DFT-PBE gives ZrO2 in P42/nmc (+1.5% shear strain between [001] and [100]) (remark: without LO-TO splitting) a highest-frequency Γ mode without LO–TO splitting of 622 1/cm. When unstrained ZrO2 (tetragonal, P42/nmc) is measured, the highest zone-centre phonon is 648 cm⁻¹ (powder, Raman spectroscopy).
SevenNet-0 (machine-learned potential) gives NaSrLaTeO6 in F-43m (remark: without LO-TO splitting) a highest-frequency Γ mode without LO–TO splitting of 776 1/cm.
DFT (LDA) gives ZB gallium arsenide (remark: without LO-TO splitting) a highest-frequency Γ mode without LO–TO splitting of 269 1/cm. In experiments on GaAs (F-43m), the highest zone-centre phonon is 269.1 cm⁻¹ (polycrystal, 295 K, micro-Raman).
DFT-PBE gives CrNi6Al in P4/mmm (remark: without LO-TO splitting) a highest-frequency Γ mode without LO–TO splitting of 320 1/cm.